1. wurtzite CdS in P63mc: PBEsol mean atomic volume 24.8 Å^3/atom [measured: volume = 25.12 Å³/atom (diffraction)]
2. trigonal Al2GaAs3(11-20) surface in P3m1, 4.0-Å-thick slab: SCAN (remark: doubtful: it includes the strain energy of another functional's geometry) surface energy 0.66 J m-2